diamond cubic silicon [No. 227], neutral monovacancy (VSi), supercell size: 54 atoms by HSE06 hybrid DFT (remark: doubtful: the step to a band edge, which was taken from another method's bands, may not hold here) -> calculated occupied-unoccupied gap 0.170 eV
rhombohedral Ca4In4SbAs3 [No. 160], neutral Sb-on-Ca antisite defect (SbCa) (site 1 of 2), supercell size: 24 atoms by RPBE -> calculated occupied-unoccupied gap 0.000 eV
trigonal Pb2Bi2Te5 [No. 164], neutral Te vacancy (VTe) (next to 6 Bi), supercell size: 36 atoms by DFT-LDA (remark: doubtful) -> calculated occupied-unoccupied gap 0.000 eV
CdZnTe2 [P-4m2], Bi substituting for Te, 25% Bi by PW91 -> calculated occupied-unoccupied gap 0.000 eV
trigonal Mo2S3Se [No. 156], N atom occupying a S lattice site (NS) (site 2 of 3), substitution level 1/12 by GFN1-xTB (tight binding) (remark: doubtful: it relaxed to a cell whose proportions differ from the given one's by over 8%) -> calculated occupied-unoccupied gap 0.000 eV
hexagonal WMoS2Se2 [No. 187], neutral Mo-on-S antisite defect (MoS), supercell size: 24 atoms by GGA-PBE -> calculated occupied-unoccupied gap 0.113 eV
B1 lead telluride, In atom occupying a Pb lattice site (InPb), substitution level 1/16 by AM05 -> calculated occupied-unoccupied gap 0.000 eV
AlBAs2 [R3m], Si substituting for B, 1 in 7 by PBE+SOC -> calculated occupied-unoccupied gap 0.000 eV
monoclinic Na2Cu4S3 [No. 12] by vdW-DF-cx -> calculated occupied-unoccupied gap 0.021 eV
monoclinic Ga4Al4N5P3 [No. 6], C atom occupying a N lattice site (CN) (site 3 of 5), 10% C-doped by GGA-PBE -> calculated occupied-unoccupied gap 0.000 eV
trigonal InGa3Se2S2 [No. 156], neutral Ga-on-Se antisite defect (GaSe) (site 1 of 2), supercell size: 32 atoms by DFT-LDA (remark: doubtful: the moment doesn't fit the electron count, so bands are partly filled on this k-mesh) -> calculated occupied-unoccupied gap 0.000 eV
carbon, sheet by HSEsol -> calculated occupied-unoccupied gap 0.000 eV
2H-tungsten diselenide [No. 194], Bi atom occupying a W lattice site (BiW), substitution level 1/8 by PBE0 -> calculated occupied-unoccupied gap 0.000 eV
In2AlP2Sb [Imm2], Ge substituting for Sb, 1 in 5 by DFT-LDA -> calculated occupied-unoccupied gap 0.000 eV
GeSb2Se4 [R3m], As substituting for Se (next to 3 Ge), 1 in 16 by rev-vdW-DF2 -> calculated occupied-unoccupied gap 0.000 eV
rhombohedral Pb2STe [No. 166], As atom occupying a Te lattice site (AsTe), 25% As-doped by GGA-PBEsol -> calculated occupied-unoccupied gap 0.000 eV
hexagonal GST-147 [No. 164], Bi atom occupying a Te lattice site (BiTe) (site 1 of 4), substitution level 1/28 by optB86b-vdW -> calculated occupied-unoccupied gap 0.000 eV
hexagonal Ba3CaRu2O9 [No. 194] by GGA-PBEsol -> calculated occupied-unoccupied gap 0.146 eV
NaNO2 [Imm2], neutral O vacancy, 32-atom cell by HSE06@PBE -> calculated occupied-unoccupied gap 2.462 eV, total magnetic moment per cell 2 μB, maximum local spin moment 0.477 μB
Ge3Si [P3m1], neutral Si vacancy (site 2 of 3), 48-atom cell by GGA-PBE -> calculated occupied-unoccupied gap 0.000 eV
rhombohedral GeSb2S4 [No. 160] by HSE06@PBE (remark: doubtful: the step to a band edge, which was taken from another method's bands, may not hold here) -> calculated occupied-unoccupied gap 0.113 eV
Ga3AlP2As2 [R3m], neutral P-on-Ga antisite (next to 3 As and 1 P), 32-atom cell by GGA-PBEsol -> calculated occupied-unoccupied gap 0.000 eV
trigonal Al2NP [No. 156], C atom occupying a N lattice site (CN), substitution level 1/9 by PBE+D3 -> calculated occupied-unoccupied gap 0.000 eV
rutile NiF2 [P42/mnm], Se substituting for F, under -0.8% of biaxial strain in the (001) plane, 1 in 16 by PBE0 -> calculated occupied-unoccupied gap 2.505 eV, total magnetic moment per cell 1 μB, maximum local spin moment 1.754 μB
SnGeSb4Se8, Si substituting for Sb (site 3 of 4) in a sheet, 25% Si by GGA-PBEsol -> calculated occupied-unoccupied gap 0.000 eV
tetragonal tungsten trioxide [No. 123], neutral W vacancy (VW), biaxial ε∥ = -0.5% on (001), 32 atoms/cell by GGA-PBE (remark: doubtful: the moment doesn't fit the electron count, so bands are partly filled on this k-mesh) -> calculated occupied-unoccupied gap 0.000 eV
cobalt aluminate spinel by HSE06 hybrid DFT -> calculated occupied-unoccupied gap 5.123 eV, maximum local spin moment 2.683 μB; vs expt.: ordered moment 2.4 μB (spinel, powder, for Co, 1.6 K, zero-field 59Co NMR with measured hyperfine coupling)
trigonal Ca3Ag3AsP2 [No. 143], neutral Ca vacancy (VCa), supercell size: 27 atoms by GGA-PBE -> calculated occupied-unoccupied gap 0.000 eV
cubic aluminum arsenide, neutral Al vacancy (VAl), supercell size: 54 atoms by PBE0 -> calculated occupied-unoccupied gap 1.528 eV, maximum local spin moment 0.303 μB
W2MoS6, Bi atom occupying a W lattice site (BiW) (site 1 of 2) in a sheet, 25% Bi-doped by TPSS -> calculated occupied-unoccupied gap 0.000 eV
rhombohedral Ge13Si [No. 160], Ga atom occupying a Ge lattice site (GaGe) (site 12 of 13), 2.56% Ga-doped by r2SCAN+D3(BJ) -> calculated occupied-unoccupied gap 0.000 eV
trigonal Ge2SbAlTe5 [No. 156] by DFT-LDA -> calculated occupied-unoccupied gap 0.063 eV